DFT results

Boltzmann equation in r²SCAN predicts that Ba2Ca(BO3)2 (space group C2/m) has an off-diagonal fraction κ_OD/κ_L at room temperature (BTE, r2SCAN) of 10.41 %, a lattice thermal conductivity anisotropy ratio κ_max/κ_min at room temperature (BTE, r2SCAN) of 1.52, a lowest principal lattice thermal conductivity at room temperature from the phonon Boltzmann equation with r2SCAN force constants of 2.18 W/m·K, a mean relative phonon linewidth at room temperature (BTE, r2SCAN) of 3.18 % and an orientationally averaged κ_lat at room temperature from r2SCAN of 2.64 W/m·K. Boltzmann equation in r²SCAN predicts that ZrSnO4 (space group Cmmm) has an off-diagonal fraction κ_OD/κ_L at room temperature (BTE, r2SCAN) of 1.00 %, a lattice thermal conductivity anisotropy ratio κ_max/κ_min at room temperature (BTE, r2SCAN) of 1.62, a lowest principal lattice thermal conductivity at room temperature from the phonon Boltzmann equation with r2SCAN force constants of 24.23 W/m·K, a mode-averaged phonon linewidth normalized by frequency at room temperature with the r2SCAN meta-GGA of 1.3 % and a directionally averaged lattice thermal conductivity κ_L at room temperature from the r2SCAN phonon BTE of 29.77 W/m·K. Boltzmann equation in r²SCAN gives LiTl5O8 (space group F-43m) an off-diagonal fraction κ_OD/κ_L at room temperature (BTE, r2SCAN) of 13.19 % and a mean relative phonon linewidth at room temperature (BTE, r2SCAN) of 3.94 %. Boltzmann equation in r²SCAN gives Mn3WO6 (space group R-3) an off-diagonal fraction κ_OD/κ_L at room temperature (BTE, r2SCAN) of 36.95 % and a mean relative phonon linewidth at room temperature (BTE, r2SCAN) of 6.86 %. Boltzmann equation in r²SCAN predicts that CsAlF4 (space group P-62m) has an off-diagonal fraction κ_OD/κ_L at room temperature (BTE, r2SCAN) of 14.42 %, a lattice thermal conductivity anisotropy κ_max/κ_min at room temperature (r2SCAN) of 7.05, a lattice thermal conductivity along the least conductive direction at room temperature (r2SCAN) of 0.60 W/m·K, a mode-averaged phonon linewidth normalized by frequency at room temperature with the r2SCAN meta-GGA of 4.2 % and a directionally averaged lattice thermal conductivity κ_L at room temperature from the r2SCAN phonon BTE of 1.80 W/m·K. Boltzmann equation in r²SCAN+rVV10 predicts that CsIn5S8 (space group C2/m) has an off-diagonal fraction κ_OD/κ_L at room temperature (BTE, r2SCAN) of 28.26 %, a lattice thermal conductivity anisotropy ratio κ_max/κ_min at room temperature (BTE, r2SCAN) of 1.85, a lowest principal lattice thermal conductivity at room temperature from the phonon Boltzmann equation with r2SCAN force constants of 0.71 W/m·K, a mean relative phonon linewidth at room temperature (BTE, r2SCAN) of 5.30 % and a directionally averaged lattice thermal conductivity κ_L at room temperature from the r2SCAN phonon BTE of 0.91 W/m·K. Boltzmann equation in r²SCAN gives FeB2 (space group Pnma) an off-diagonal fraction κ_OD/κ_L at room temperature (BTE, r2SCAN) of 0.40 %, a lattice thermal conductivity anisotropy ratio κ_max/κ_min at room temperature (BTE, r2SCAN) of 1.13, a lowest principal lattice thermal conductivity at room temperature from the phonon Boltzmann equation with r2SCAN force constants of 50.58 W/m·K, a mean relative phonon linewidth at room temperature (BTE, r2SCAN) of 0.41 % and an orientationally averaged κ_lat at room temperature from r2SCAN of 53.07 W/m·K. Boltzmann equation in r²SCAN predicts that CuZn2GaTe4 (space group I-42m) has an off-diagonal fraction κ_OD/κ_L at room temperature (BTE, r2SCAN) of 1.07 %, a lattice thermal conductivity anisotropy ratio κ_max/κ_min at room temperature (BTE, r2SCAN) of 1.01, a lowest principal lattice thermal conductivity at room temperature from the phonon Boltzmann equation with r2SCAN force constants of 12.13 W/m·K, a mean relative phonon linewidth at room temperature (BTE, r2SCAN) of 1.00 % and a directionally averaged lattice thermal conductivity κ_L at room temperature from the r2SCAN phonon BTE of 12.22 W/m·K. Boltzmann equation in r²SCAN+rVV10 predicts that chalcopyrite BeSnP2 has an off-diagonal fraction κ_OD/κ_L at room temperature (BTE, r2SCAN) of 0.00 %, a lattice thermal conductivity anisotropy ratio κ_max/κ_min at room temperature (BTE, r2SCAN) of 1.12, a lowest principal lattice thermal conductivity at room temperature from the phonon Boltzmann equation with r2SCAN force constants of 32.57 W/m·K, a mean relative phonon linewidth at room temperature (BTE, r2SCAN) of 0.30 % and an average lattice thermal conductivity at room temperature (r2SCAN+rVV10) of 35.1 W/m·K. Measurements on MgAl2O4 (Fd-3m) find a thermal conductivity of 15 W/(m K) (ceramic). Boltzmann equation in r²SCAN predicts that normal spinel MgAl2O4 has an off-diagonal fraction κ_OD/κ_L at room temperature (BTE, r2SCAN) of 3.00 %, a lattice thermal conductivity anisotropy ratio κ_max/κ_min at room temperature (BTE, r2SCAN) of 1.00, a lowest principal lattice thermal conductivity at room temperature from the phonon Boltzmann equation with r2SCAN force constants of 35.84 W/m·K, a mean relative phonon linewidth at room temperature (BTE, r2SCAN) of 0.80 % and an orientationally averaged κ_lat at room temperature from r2SCAN of 35.8 W/m·K. In the lab, SrSnO3 (Pnma) shows a thermal conductivity of 4.5 W/(m K) (polycrystal, 295 K). Boltzmann equation in r²SCAN predicts that perovskite SrSnO3 (space group Pnma) has an off-diagonal fraction κ_OD/κ_L at room temperature (BTE, r2SCAN) of 9.51 %, a lattice thermal conductivity anisotropy ratio κ_max/κ_min at room temperature (BTE, r2SCAN) of 1.06, a lowest principal lattice thermal conductivity at room temperature from the phonon Boltzmann equation with r2SCAN force constants of 4.71 W/m·K, a mean relative phonon linewidth at room temperature (BTE, r2SCAN) of 2.64 %, a directionally averaged lattice thermal conductivity κ_L at room temperature from the r2SCAN phonon BTE of 4.87 W/m·K and a mean phonon thermal conductivity κ_ph at room temperature and 20 nm grain size calculated with the r2SCAN functional of 2.56 W/m·K. Boltzmann equation in r²SCAN+rVV10 predicts that GaSiTe3 (space group P-31m) has an off-diagonal fraction κ_OD/κ_L at room temperature (BTE, r2SCAN) of 11.31 %, a lattice thermal conductivity anisotropy ratio κ_max/κ_min at room temperature (BTE, r2SCAN) of 2.05, a vdW-corrected r2SCAN phonon thermal conductivity κ_ph in the direction of poorest heat conduction at room temperature of 0.74 W/m·K, a mean relative phonon linewidth at room temperature (dispersion-corrected r2SCAN) of 4.9 % and a directionally averaged lattice thermal conductivity κ_L at room temperature from the r2SCAN phonon BTE of 1.25 W/m·K. Boltzmann equation in r²SCAN gives CaFe2O4-type SrIn2O4 an off-diagonal fraction κ_OD/κ_L at room temperature (BTE, r2SCAN) of 6.04 %, a lattice thermal conductivity anisotropy ratio κ_max/κ_min at room temperature (BTE, r2SCAN) of 2.03, a lowest principal lattice thermal conductivity at room temperature from the phonon Boltzmann equation with r2SCAN force constants of 5.18 W/m·K, a mean relative phonon linewidth at room temperature (BTE, r2SCAN) of 2.04 % and a directionally averaged lattice thermal conductivity κ_L at room temperature from the r2SCAN phonon BTE of 7.11 W/m·K. Boltzmann equation in r²SCAN predicts that CdGaAsS (space group R3m) has an off-diagonal fraction κ_OD/κ_L at room temperature (BTE, r2SCAN) of 0.00 %, a lattice thermal conductivity anisotropy ratio κ_max/κ_min at room temperature (BTE, r2SCAN) of 1.21, a lattice thermal conductivity along the least conductive direction at room temperature (r2SCAN) of 12.0 W/m·K, a mean relative phonon linewidth at room temperature (BTE, r2SCAN) of 0.90 % and a directionally averaged lattice thermal conductivity κ_L at room temperature from the r2SCAN phonon BTE of 13.79 W/m·K. Boltzmann equation in r²SCAN predicts that Sc2ZrO5 (space group Pnma) has an off-diagonal fraction κ_OD/κ_L at room temperature (BTE, r2SCAN) of 41.25 %, a lattice thermal conductivity anisotropy ratio κ_max/κ_min at room temperature (BTE, r2SCAN) of 1.54, a lowest principal lattice thermal conductivity at room temperature from the phonon Boltzmann equation with r2SCAN force constants of 1.80 W/m·K, a mean relative phonon linewidth at room temperature (BTE, r2SCAN) of 6.63 % and an orientationally averaged κ_lat at room temperature from r2SCAN of 2.3 W/m·K. Boltzmann equation in r²SCAN predicts that Gd3GaO (space group Pm-3m) has an off-diagonal fraction κ_OD/κ_L at room temperature (BTE, r2SCAN) of 2.17 % and a mean relative phonon linewidth at room temperature (BTE, r2SCAN) of 1.70 %. Boltzmann equation in r²SCAN predicts that Mg2CdZnS4 (space group I-42m) has an off-diagonal fraction κ_OD/κ_L at room temperature (BTE, r2SCAN) of 1.32 %, a lattice thermal conductivity anisotropy ratio κ_max/κ_min at room temperature (BTE, r2SCAN) of 1.35, a lattice thermal conductivity along the least conductive direction at room temperature (r2SCAN) of 8.10 W/m·K, a mean relative phonon linewidth at room temperature (BTE, r2SCAN) of 1.16 % and a directionally averaged lattice thermal conductivity κ_L at room temperature from the r2SCAN phonon BTE of 9.93 W/m·K. Boltzmann equation in r²SCAN+rVV10 predicts that AgGa2AsSe2 (space group I-4m2) has an off-diagonal fraction κ_OD/κ_L at room temperature (BTE, r2SCAN) of 6.48 %, a lattice thermal conductivity anisotropy ratio κ_max/κ_min at room temperature (BTE, r2SCAN) of 3.14, a lowest principal lattice thermal conductivity at room temperature from the phonon Boltzmann equation with r2SCAN force constants of 0.71 W/m·K, a mean relative phonon linewidth at room temperature (BTE, r2SCAN) of 3.92 %, a directionally averaged lattice thermal conductivity κ_L at room temperature from the r2SCAN phonon BTE of 1.73 W/m·K and an average lattice thermal conductivity at room temperature for a grain size of 20 nm (r2SCAN+rVV10) of 1.09 W/m·K. Boltzmann equation in r²SCAN gives BaTi6O13 (space group P-1) an off-diagonal fraction κ_OD/κ_L at room temperature (BTE, r2SCAN) of 35.97 %, a lattice thermal conductivity anisotropy ratio κ_max/κ_min at room temperature (BTE, r2SCAN) of 1.19, a lowest principal lattice thermal conductivity at room temperature from the phonon Boltzmann equation with r2SCAN force constants of 2.14 W/m·K, a mean relative phonon linewidth at room temperature (BTE, r2SCAN) of 3.75 % and an orientationally averaged κ_lat at room temperature from r2SCAN of 2.33 W/m·K. Boltzmann equation in r²SCAN predicts that HgCr2O4 (space group Fd-3m) has an off-diagonal fraction κ_OD/κ_L at room temperature (BTE, r2SCAN) of 6.00 % and a mode-averaged phonon linewidth normalized by frequency at room temperature with the r2SCAN meta-GGA of 1.3 %. Boltzmann equation in r²SCAN+rVV10 gives CaPb3Te4 (space group Cmmm) an off-diagonal fraction κ_OD/κ_L at room temperature (BTE, r2SCAN) of 12.50 %, a lattice thermal conductivity anisotropy ratio κ_max/κ_min at room temperature (BTE, r2SCAN) of 1.16, a lowest principal lattice thermal conductivity at room temperature from the phonon Boltzmann equation with r2SCAN force constants of 1.38 W/m·K, a mean relative phonon linewidth at room temperature (BTE, r2SCAN) of 3.84 % and a directionally averaged lattice thermal conductivity κ_L at room temperature from the r2SCAN phonon BTE of 1.49 W/m·K. Boltzmann equation in r²SCAN predicts that perovskite CaHfO3 has an off-diagonal fraction κ_OD/κ_L at room temperature (BTE, r2SCAN) of 10.14 %, a lattice thermal conductivity anisotropy κ_max/κ_min at room temperature (r2SCAN) of 1.17, a lattice thermal conductivity along the least conductive direction at room temperature (r2SCAN) of 4.47 W/m·K, a mode-averaged phonon linewidth normalized by frequency at room temperature with the r2SCAN meta-GGA of 2.3 % and a directionally averaged lattice thermal conductivity κ_L at room temperature from the r2SCAN phonon BTE of 4.91 W/m·K. Boltzmann equation in r²SCAN predicts that Sc2AlN (space group C2/c) has an off-diagonal fraction κ_OD/κ_L at room temperature (BTE, r2SCAN) of 6.00 % and a mode-averaged phonon linewidth normalized by frequency at room temperature with the r2SCAN meta-GGA of 1.3 %. Boltzmann equation in r²SCAN+rVV10 predicts that Zn4SeS3 (space group P-43m) has an off-diagonal fraction κ_OD/κ_L at room temperature (BTE, r2SCAN) of 1.09 %, a lattice thermal conductivity anisotropy ratio κ_max/κ_min at room temperature (BTE, r2SCAN) of 1.00, a lowest principal lattice thermal conductivity at room temperature from the phonon Boltzmann equation with r2SCAN force constants of 21.72 W/m·K, a mean relative phonon linewidth at room temperature (BTE, r2SCAN) of 1.37 % and an average lattice thermal conductivity at room temperature (r2SCAN+rVV10) of 21.7 W/m·K.